First-principles data

Q: What does DFT-r2SCAN give for PdTeSe in No. 156?
A: The electrical resistivity at 300 K is 26 uOhm cm.

As measured, AlAs (F-43m) has a formation enthalpy of -27.8 kcal/mol (298 K).
Task: estimate the DFT-PBEsol result for B3 AlAs.
Answer: E_form -0.4 eV per atom

As measured, ZrCl4 (P2/c) at ambient pressure has a volume of 27.82 Å³/atom (diffraction).
Q: What does r²SCAN+D3(BJ) give for ZrCl4 in No. 121 (at 8 GPa)?
A: The V/N is 23 Å³ per atom.

Q: What does vdW-DF-cx give for BeZn4Se3Te2 in Imm2 (remark: doubtful: it includes the strain energy of another functional's geometry)?
A: The E_form is -0.5 eV per atom.

Q: What does TM give for YTiNO2 in I212121?
A: The E_form is -2.8 eV per atom.

Q: What does DFT-HSE06 give for PtZn2Al in No. 194?
A: The E_form is -0.7 eV per atom.

Q: What does DFT (LDA) give for ThCr2Si2-type BaRu2As2?
A: The DOS within ~0.2 eV of EF is 0.338 states/eV per atom.

Q: What does DFT (LDA) give for Cu2InGaTe4 in I-4?
A: The V/N is 28 Å³ per atom.

Q: What does DFT-PBEsol give for TiV2MoO6 in No. 146 (+1.2% biaxial strain in the (11-20) plane)?
A: The min. optical phonon freq. at Γ (imag. as negative) is 157.5 cm-1.

Q: What does DFT (LDA) give for Zn5SSe3Te in No. 160?
A: The directional harmonic mean hole mass ⟨1/mh*⟩⁻¹ is 0.248 m₀.

Q: What does DFT-PBEsol give for CdSnSe2 in No. 123 (on the lattice of PbSnSe2)?
A: The DOS within ~0.2 eV of EF is 0.201 states/eV per atom and the mean magnitude of the group velocity on the Fermi surface is 6.811 10⁵ m/s.

Q: What does EAM (force field) give for Ta5Mo3 in No. 123?
A: The V/N is 17 Å³ per atom.